Formula & Symmetry & System & experiment & Functional & Remark & Result \\
\hline
tin oxide (SnO$_2$) & #180 & - & SnO2 (P42/mnm): volume = 11.92 Å³/atom (diffraction) & PET-OMAD-S+D3(BJ) (machine-learned potential) & - & cell volume per atom 22.1 Å³ per atom \\
Nb-W-Mo compound Nb$_3$W$_4$Mo & #35 & +1% equibiaxial strain in (001) & - & DFT-PBE & - & cell volume per atom 16.9 Å³ per atom \\
Z-phase CrNbN & - & -1% equibiaxial strain in (001) & - & DFT-PBE & - & out-of-plane strain normal to (001) 0.568 % \\
HgZnSSe & P3m1 & -1% biaxial strain in the (11-20) plane & - & DFT-PBEsol & - & calculated band-gap energy 0.00 eV \\
SrCaMg4Sb4 & P2/m & - & - & PBEsol+U & - & cell volume per atom 28.8 Å³ per atom \\
Ba2BiTaO6 & R-3 & +1.6% biaxial strain in the (0001) plane, other dimensions held & Ba2BiTaO6 (R-3): band gap = 3.2 eV (film, 40 nm, optical absorption) & B3LYP+D3(BJ)-ATM & - & calculated minimum direct band gap 4.070 eV \\
Li-Pd-In compound Li$_2$PdIn & #216 & uniaxially strained by +2.25% along [111] & - & PET-MAD-S 1.6 (machine-learned potential) & - & cell volume per atom 16.2 Å³ per atom \\
Li-Sr compound Li$_4$Sr & #194 & uniaxially strained by +2.4% along [0001] & - & DFT-PBE & - & electronic density of states near the Fermi level (within about 0.4 eV) 0.639 states/eV per atom; strain energy 0.750 meV/atom; uniaxial stress (+ tensile, − compressive) 0.264 GPa \\
CuAsF$_4$ & #166 & - & - & TPSS & - & cell volume per atom 12.2 Å³ per atom \\
rock-salt InSb & Fm-3m & - & InSb (F-43m): volume = 33.98 Å³/atom (diffraction) & SevenNet-l3i5 (machine-learned potential) & - & cell volume per atom 29.0 Å³ per atom \\
GaInPSb & #25 & -1.6% equibiaxial strain in (001) & - & CHGNet 0.3.0 (machine-learned potential) & doubtful: it relaxed to a cell whose proportions differ from the given one's by over 8% & lowest ω$_{opt}$(Γ) (< 0 if imaginary) 40.43 cm⁻¹ \\
GaSb$_2$PAs$_2$ & #119 & - & - & PET-MAD-S 1.6 (machine-learned potential) & - & formation energy per atom 0.25 eV atom⁻¹ \\
Zr-Ti compound ZrTi$_2$ & #191 & - & - & DFT-PBE & - & electronic density of states near the Fermi level (within about 0.2 eV) 1.103 states/eV per atom; Fermi-surface average of v$_F$ 2.422 10⁵ m/s \\
magnesium tin nitride (Mg$_4$SnN$_4$) & #215 & - & - & GW (G0W0@PBE) & - & calculated band-gap energy 1.10 eV \\
Cr2AlBi & P21 & - & - & DFT (LDA) & - & net spin moment 0.44 μB per atom \\
indium aluminum antimonide (In$_6$AlSb$_7$) & #146 & -2.4% equibiaxial strain in (0001) & - & DFT-PBE & - & strain energy 10.97 meV/atom; average of the two in-plane principal stresses (tension taken as positive) -2.148 GPa \\
Pb2SSe & P4/mmm & - & - & WC & doubtful: it includes the strain energy of another functional's geometry & total-energy difference E − E_C2/m 6.54 meV/atom \\
manganese aluminum silicide (Mn$_3$Al$_9$Si) & #194 & - & - & DFT-PBE & - & formation energy per atom -0.27 eV atom⁻¹ \\
Ag-In compound AgIn & #187 & - & - & DFT-PBEsol & - & lattice constant a 3.165 Å; unit-cell edge length c 4.583 Å; crystal density 9.300 g/cm3; ⟨d$_{NN}$⟩ 2.931 Å; minimum first-shell distance around In 2.931 Å; longest In–X distance (X = first-shell neighbor) 3.165 Å \\
La3Co8B2Si4 & Fmmm & - & - & DFT-PBE & - & formation energy per atom -0.56 eV atom⁻¹ \\
antifluorite K2Se & Fm-3m & on the lattice of K2S & - & PBEsol0 & - & calculated minimum direct band gap 4.057 eV \\
TiMg$_2$SiO$_6$ & #146 & uniaxially strained by +1.2% along [11$\bar{2}$0] & - & DFT-PBEsol & doubtful & CBM effective mass 4.26 m₀ \\
magnesium cadmium zinc sulfide (MgCd$_2$ZnS$_4$) & #156 & uniaxially strained by +2% along [1$\bar{1}$00] & - & DFT-PBEsol & - & direction-averaged hole mass m$_h$ (harmonic mean) 0.446 m₀; strain energy 1.453 meV/atom; uniaxial stress (+ tensile, − compressive) 1.112 GPa \\
CuNiSeTe & Pmm2 & - & - & MACE-MPA-0 (machine-learned potential) & doubtful: it includes the strain energy of another functional's geometry & formation energy per atom -0.14 eV atom⁻¹ \\
magnesium cobalt carbide (MgCo$_3$C$_2$) & #181 & - & - & DFT-PBE & - & net spin moment 0.00 μB per atom \\
ZrV3C4 & R-3m & - & - & PET-MAD-S 1.6 (machine-learned potential) & - & bulk modulus B 238 GPa \\
cubic TiBaO$_3$ & #221 & - & band gap = 3.41 eV (thermal gap from high-temperature equilibrium conductivity (above 600 C), conductivity minimum vs PO2) & GW (G0W0@PBE) & - & calculated minimum direct band gap 3.090 eV \\
hafnium zirconium oxide (Hf$_3$ZrO$_8$) & #38 & +1.6% [100] uniaxial strain, lateral dimensions fixed & - & HSE06@PBE & - & calculated minimum direct band gap 6.381 eV \\
europium rhodium germanide (EuRh$_9$Ge$_4$) & #140 & - & - & PBE+U & - & net spin moment 0.50 μB per atom \\
ReMo$_3$S$_5$Se$_3$ & #156 & - & - & r2SCAN+D3(BJ)-ATM & - & cell volume per atom 19.1 Å³ per atom \\
Mo$_3$WSe$_2$Te$_6$ & #156 & - & - & HSE06@PBE & - & calculated band-gap energy 0.73 eV \\
CuAu-ordered GaInSb$_2$ & - & - & - & PBE+D3 & doubtful: the k-mesh, or the interpolation on it, may be too coarse & Hill shear modulus 23.35 GPa; VRH-averaged elastic modulus E 59.63 GPa; C$_{11}$ 78.71 GPa; C$_{12}$ 20.68 GPa; ν$_H$ 0.277; H$_V$ (empirical estimate) 3.526 GPa \\